DFT results

| Compound | Space group | System | Method | Remark | Result | experimental value |
|---|---|---|---|---|---|---|
| rhombohedral CaMgBiCl | R-3m | - | PBEsol+D3(BJ) | - | second-order elastic constant C13 28.78 GPa; second-order elastic constant C33 72.59 GPa; second-order elastic constant C44 29.67 GPa; VRH Poisson's ratio 0.280 | - |
| ScCd2 | P6/mmm | - | DFT (PBEsol) | - | bulk modulus B 73 GPa | - |
| rhombohedral InGa2BP4 | R3m | - | GFN1-xTB (tight binding) | without LO-TO splitting | maximum zone-center phonon frequency (no LO-TO splitting) 650 cm-1 | - |
| trigonal ZrSiCSn | P3m1 | - | DFT (PBEsol) | without LO-TO splitting | maximum zone-center phonon frequency (no LO-TO splitting) 854 cm-1 | - |
| trigonal ordered Ga0.75Al0.25Sb | P3m1 | - | r2SCAN0 | - | computed E_g (direct) 1.605 eV | - |
| hexagonal Mg5Li | P-62m | - | DFT (PBEsol) | - | heat of formation 0.0 eV per atom | - |
| tetragonal Pt2Si | - | (100) in-plane biaxial strain of +2.4% | HSE12 | - | V/N 16 Å³/atom | unstrained Pt2Si (I4/mmm): volume = 15.49 Å³/atom (diffraction) |
| rhombohedral Na3AuS2 | R-3c | - | DFT (PBEsol) | without LO-TO splitting | maximum zone-center phonon frequency (no LO-TO splitting) 365 cm-1 | - |